When Y3Si2 in R-3 is calculated with r2SCAN meta-GGA, the net magnetic moment is 0.00 μB/atom.

When an interstitial B atom in CaYPd₆ in Fm3̄m is calculated with r2SCAN meta-GGA, the binding energy of one added B atom is 2.12 eV, the volume that one added B atom takes up is 5.4 Å³ and the change of the cell's net moment with one B atom added is 0.00 μB.

When CdMnO₂ in R3̄m is calculated with r2SCAN+U, the bulk modulus is 155 GPa.

When B₆O₃N₄ in P31m is calculated with r2SCAN meta-GGA, the net magnetic moment is 0.00 μB/atom.

When the (001) surface of Na3CuSc2In2S8 in P2/m is calculated with r2SCAN+rVV10, the surface energy is 0.57 J/m2.

We ran rev-vdW-DF2 on Sn₂TeI₂ in R3̄m and found that its formation energy is -0.42 eV/atom.

We ran DFT (PBEsol) on Hf₃NiAu₂Al₂Sn in Imm2 and found that its net magnetic moment is 0.00 μB/atom.

We ran r2SCAN+rVV10 on InMo3SeS2 in Pm and found that its bulk modulus is 46 GPa.

When the (010) surface of Zn3WN4 in Pmn21 is calculated with r2SCAN meta-GGA, the surface energy is 0.98 J/m2.

We ran GW (G₀W₀@r2SCAN) on In₁₄AlSb₃As₁₂ in I4̄ (start: r²SCAN) and found that its theoretical band gap is 0.36 eV.

We ran DFT (PBEsol) on a neutral Ga vacancy in Sc8Ag4Ga3Sn in Pm-3m (Ga-rich) and found that its formation energy is 2.65 eV.

When defect chalcopyrite CdAl₂S₄ is calculated with HSE06 hybrid DFT, the theoretical least direct gap is 4.01 eV. In experiments on it, the band gap is 3.82 eV (single crystal, 295 K, transmittance and reflectance).

We ran r2SCAN+rVV10 on Cs2Hf11TaTe8 in Cmmm and found that its net magnetic moment is 0.00 μB/atom.

When YRh2B2 in Fddd is calculated with r2SCAN meta-GGA, the volume is 14.3 Å³/atom.

When Pr4N2F in R-3m is calculated with DFT (PBEsol) (remark: 4f moments left out; the magnetic order is undecided), the net magnetic moment is 0.08 μB/atom.

When Zr₂WSi₂ in P4/mbm is calculated with r2SCAN meta-GGA, the shear modulus is 117 GPa and the Young's modulus is 289 GPa.

We ran HSE06 hybrid DFT on Zn₃MoN₄ in P6₃mc and found that its net magnetic moment is 0.00 μB/atom.

When Na₂Sr₂(O₂)₃ in I2₁3 is calculated with r2SCAN meta-GGA, the net magnetic moment is 0.00 μB/atom.

When Sn2Te5 in R-3m is calculated with r2SCAN+rVV10, the shear modulus is 18 GPa and the Young's modulus is 49 GPa.

When CdSc₄Hf(AsO₄)₆ in Imm2 is calculated with r2SCAN meta-GGA, the net magnetic moment is 0.00 μB/atom.

We ran r2SCAN meta-GGA on SiB2O5 in P212121 and found that its net magnetic moment is 0.00 μB/atom.

When Ba₂IrSi₃ in P6/mmm is calculated with r2SCAN meta-GGA, the density is 5.98 g/cm³, the energy above competing phases is 116 meV/atom, the cohesive energy is 4.78 eV/atom and the states at Fermi level is 0.55 per eV per atom.

We ran LAK on Sr₁₈Zn₃₄Al₃P₃₅ in P3m1 and found that its density is 4.29 g/cm³ and its energy above competing phases is 34 meV/atom.

When MgFe₂Ir₂ in P4/nmm is calculated with r2SCAN meta-GGA, the net magnetic moment is 1.61 μB/atom.